Simulation summary

r2SCAN+rVV10 predicts that CsNi27Ge9Te18 (R3m) has a G-modulus of 10 GPa and a Young's modulus E of 26 GPa.

r2SCAN gives Fe1 P1 Ru1 (P6̄2m) a ΔH_f of -0.4 eV per atom.

r2SCAN gives Bi1 Na1 O5 Si1 (P1̄) a compression modulus of 89 GPa.

r2SCAN gives Au1 Ge6 Lu1 Pt5 Ti5 (R3m) a G-modulus of 60 GPa and a Young's modulus E of 158 GPa.

r2SCAN gives a (010)-oriented wolframite-type scandium orthotantalate surface an IE (semilocal DFT) of 7.43 eV and an electron affinity at the semilocal level of 2.77 eV.

r2SCAN predicts that the (01-15) surface of LaBiAl2O6 (R3) has a surface formation energy of 1.4 J m-2.

r2SCAN+D4 predicts that Pa1 Po2 (P3̄m1) has a largest atomic magnetic moment of 1.06 μB, a magnetization of 0.00 T and an energy gain of the FM state over the most stable alternative spin configuration of -1 meV per magnetic atom.

r2SCAN predicts that Ir2 Ni3 P3 (I4/mmm) has a volume of 14 A^3/atom.

PBEsol predicts that the (111) surface of LaAs2 (P21/c) has a surface formation energy of 0.7 J m-2.

HSE06 predicts that GeSiO4 (P3121) has a calculated bandgap of 6.5 eV.

r2SCAN+rVV10 predicts that Lu1 Sb3 Se6 (P2₁/c) has a calculated bandgap of 1.2 eV.

the study of a defect (r2SCAN+rVV10, against HSE06's band edges) gives a Hᵢ center in boron monoselenide (P6₃/mmc) an energy of formation of the defect with the Fermi energy at the gap centre, in the growth limit that favours it of 2.28 eV.

the study of a defect (r2SCAN, against HSE06's band edges, with one trapped carrier's self-interaction removed) gives a V_Na center in Al1 Cs1 Li1 Na1 O3 (Cc) an energy of formation of the defect with the Fermi energy at the gap centre, in the growth limit that favours it of -0.05 eV.

r2SCAN+rVV10 predicts that Ba4 Br1 Sb1 Te2 (I4/mmm) has a volume of 42 A^3/atom.

r2SCAN gives Bi2 Mn3 O11 Y1 (Pn3̄) a magnetic moment per atom of 0.5 μ_B/atom.

r2SCAN+U predicts that Au1 La1 Mn2 O12 Te2 (P1̄) has a magnetic moment per atom of 0.0 μ_B/atom.

r2SCAN predicts that ScPd3 (P63/mmc) has a ΔH_f of -0.8 eV per atom.

r2SCAN gives ordered K₀.₅Na₀.₅Ga₀.₅Al₀.₅F₃ (R3m) a ρ of 3.37 g cm⁻³, a decomposition energy ΔE_d (compound minus competing phases) of 86 meV per atom and a cohesive energy (E_coh) of 4.49 eV per atom.

r2SCAN predicts that TaFeAs (F-43m) has a ρ of 11.43 g cm⁻³, a decomposition energy ΔE_d (compound minus competing phases) of 53 meV per atom and a cohesive energy (E_coh) of 5.53 eV per atom.

r2SCAN gives C2 W1 Zr1 (R3̄m) a ρ of 10.81 g cm⁻³, a decomposition energy ΔE_d (compound minus competing phases) of 115 meV per atom, a cohesive energy (E_coh) of 7.70 eV per atom and a density of states at the Fermi level of 0.27 per eV per atom.

r2SCAN+D4 gives niobium(IV) telluride (R3̄c) a volume of 29 A^3/atom. When NbTe2 (C2/m) is measured, the volume is 26.20 Å³/atom (diffraction).

r2SCAN predicts that a (010)-oriented Co1 La1 Si3 surface (C2/m) (spin-paired calculation) has a surface formation energy of 1.2 J m-2.

r2SCAN predicts that the (0001) surface of Ni12Ge4SiTe7 (R3m) (no spin) has a surface formation energy of 0.1 J m-2.

r2SCAN predicts that Cu3 O4 Ti1 (C2/m) has a G-modulus of 37 GPa and a Young's modulus E of 99 GPa.

r2SCAN+rVV10 predicts that a (101̄0)-oriented Nb1 Rb1 S1 Se1 surface (P6₃mc) has a surface formation energy of 0.9 J m-2.

HSE06 gives Ca1 O3 Po1 (Pnma) a calculated minimum direct band gap of 4.53 eV.

HSE06 predicts that HfTi14Sn4TcO40 (P-1) has a calculated bandgap of 2.9 eV.

r2SCAN+rVV10 predicts that a (110)-oriented K3 Na1 Se1 Sn2 surface (Fd3̄m) has a surface formation energy of 0.4 J m-2.

r2SCAN predicts that the (210) surface of Ti3Os2SnO (Fd-3m) has a surface formation energy of 1.8 J m-2.

r2SCAN+rVV10 predicts that CaAu2Te2 (I41/amd) has a ΔH_f of -0.7 eV per atom.

r2SCAN+U gives SrFe3(PO4)3 (Imma) a ρ of 3.88 g cm⁻³ and a decomposition energy ΔE_d (compound minus competing phases) of -14 meV per atom.

r2SCAN gives Mg1 N4 Re2 (Cmc2₁) a ΔH_f of -0.5 eV per atom.